CsCl-type caesium iodide (P = 4 GPa) was studied in SCAN, where its V/N equals 40.1 Å^3/atom. As measured, CsI (Pm-3m) at ambient pressure has a volume of 47.62 Å³/atom (diffraction).
FeRuCo2Ni2 [Pm] was studied in PET-OMat-S (machine-learned potential), where its V/N equals 11.5 Å^3/atom.
Within DFT-PBE, ScLuAl$_2$O$_6$ [P$\bar{3}$m1] is found to have a V/N of 10.9 Å^3/atom.
cubic PbTiO3 [Pm-3m] was studied in PBEsol+U+SOC, where its V/N equals 12.2 Å^3/atom. Experimentally, PbTiO3 (P4mm) has a volume of 12.68 Å³/atom (298 K, diffraction).
Within PET-OMat-S (machine-learned potential), CoPt$_2$PdSi$_4$ [Pm] (biaxially strained by -1% in the (100) plane) is found to have a V/N of 14.2 Å^3/atom.
Within PET-OMat-S+D3(BJ) (machine-learned potential), H$_3$InO$_3$ [P2$_1$/c] is found to have a V/N of 9.5 Å^3/atom.
Within rSCAN, W$_4$Mo$_3$ [Fmm2] is found to have a V/N of 15.8 Å^3/atom.
Within DFT-PBEsol, Hg$_2$Cd$_2$O$_3$Te [P4/mmm] is found to have a V/N of 18.1 Å^3/atom.
PdTeSe [P3m1] was studied in PBE+D3(BJ), where its V/N equals 21.3 Å^3/atom.
Sr$_2$PtO$_2$S$_2$ [Imm2] was studied in DFT-PBE, where its V/N equals 19.2 Å^3/atom.
Within DFT-r2SCAN, matlockite-type BaFCl [P4/nmm] (at 3 GPa) is found to have a V/N of 22.1 Å^3/atom. Measurements on BaFCl (P4/nmm) at ambient pressure find a volume of 23.56 Å³/atom (diffraction).
bismuth cuprate [I4/mmm] was studied in PBE+D3(BJ), where its V/N equals 14.1 Å^3/atom. Experiment gives Bi2CuO4 (P4/ncc) a volume of 14.96 Å³/atom (75 K, diffraction).